DFT results

* Ti2TaNi (space group P4/mmm): r2SCAN+rVV10 volume 15.4 Å³ per atom
* Al2Se3 (space group Cc): PBEsol+D3(BJ) volume 23.3 Å³ per atom [measured: volume 24.63 Å³/atom (diffraction)]
* Al-La-Pt-Au compound AlLaPtAu (space group R3m, no. 160): BEEF-vdW volume 22.3 Å³ per atom
* Ti-Pd-Zn compound TiPdZn₂ (space group F-43m, no. 216): LDA volume 13.8 Å³ per atom